Computed values

Be2YbP2 (space group P-3m1), temperature: 300, grain: 50 by Boltzmann equation in PET-OMat, on a structure that the potential relaxed and DFT didn't -> wave-like tunneling fraction of κ_L at 300 K from the Boltzmann transport equation with a machine learning potential 0.60 %, fraction of the scattering of heat-carrying phonons arising from four-phonon (4ph) processes at 300 K in a Boltzmann transport calculation with a machine learning interatomic potential (MLIP) 17.8 %, MFP below which phonons contribute 50% of κ_lat at 300 K (ML potential, BTE) 362.4 nm, aa component of the lattice thermal conductivity tensor at 300 K (phonon Boltzmann equation, ML interatomic potential) 36.20 W/m·K, bb component of the lattice thermal conductivity tensor at 300 K (BTE with MLIP force constants) 36.20 W/m·K, κ_ph ∥ c (300 K, BTE, ML potential) 17.28 W/m·K
ScNaSe (space group P4/nmm) by r2SCAN+rVV10 -> atomic volume 27 Å3/atom
Lu3Pb2Li3Te8 (space group R-3m) by hybrid DFT (HSE06) -> calculated bandgap 1.8 eV
WTiO5 (space group P4/n) by r2SCAN+U -> theoretical density 5.58 g/cm3, energy above the convex hull of competing phases 65 meV per atom
Zn2LuLiTe4 (space group R3m) by r2SCAN+rVV10 -> bulk modulus K 41 GPa
Ag6Nb7S13F (space group P63) by r2SCAN+rVV10 -> theoretical density 5.53 g/cm3, energy above the convex hull of competing phases 39 meV per atom, cohesive energy 5.00 eV per atom
Be4CuSi (space group F-43m), spin-orbit: if heavy by isotropic Eliashberg theory in r2SCAN -> isotropic Eliashberg T_c (r2SCAN, SOC-corrected where applicable) 4.7 K
ZnBe15O16 (space group P3m1) by DFT (r2SCAN) -> theoretical density 3.33 g/cm3, energy above the convex hull of competing phases 39 meV per atom, cohesive energy 6.10 eV per atom
Th2CaO5 (space group P21/c) by hybrid DFT (HSE06) -> ΔE_f -3.6 eV per atom
CdPbSiS4 (space group Pnma) by r2SCAN+rVV10 -> ΔE_f -0.8 eV per atom
CdZnO2 (space group P3m1) by hybrid DFT (HSE06) -> calculated E_g (direct) 1.51 eV, theoretical density 6.20 g/cm3, energy above the convex hull of competing phases 62 meV per atom
SnSr3BaSeS4 (space group P1) by TASK -> calculated bandgap 2.9 eV
Al3Co(21-30) surface (space group P63/mmc), non-spin-polarized by DFT (r2SCAN) -> work function Φ 4.4 eV
TiCu2Te3 (space group Pmmn) by r2SCANh -> atomic volume 27 Å3/atom; vs experiment: TiCu2Te3 (C2/m): volume 22.98 Å³/atom (diffraction)
IrScLiSb (space group F-43m) by Meep, on r2SCAN with the gap of HSE06 -> wire-grid polarizer extinction ratio at 365 nm 41.2 dB, transmission of the wire grid at 365 nm 62 %
Ta2HfBa3Se9(10-11) surface (space group P63/mmc) by r2SCAN+U -> γ_surf 0.5 J/m²
AcMg2Ag4 (space group I4/mmm) by DFT (r2SCAN) -> net magnetic moment μ 0.0 μB per atom
AsTeSe4(001) surface (space group C2/m) by r2SCAN+D4 -> γ_surf 0.2 J/m²
Zr2CCl2 (space group P-3m1) by r2SCAN, from the optical spectrum -> intraband plasma frequency 2.68 eV
V2ThCaO8 (space group I-4) by DFT (PBEsol) -> calculated bandgap 3.0 eV
BIBO (BiB3O6) (space group Pna21) by DFT (r2SCAN) -> theoretical density 6.22 g/cm3, energy above the convex hull of competing phases 14 meV per atom, cohesive energy 6.08 eV per atom; vs experiment: BiB3O6 (C2): density 4.9 g/cm³
Ir2OsNi2 (space group C2/m) by DFT (r2SCAN) -> atomic volume 13 Å3/atom
Mn2ErH6 (space group F-43m) by hybrid DFT (HSE06) (remark: 4f levels left out) -> calculated bandgap 2.8 eV
Ru3Ba2O9 (space group I23) by DFT (r2SCAN) -> net magnetic moment μ 0.0 μB per atom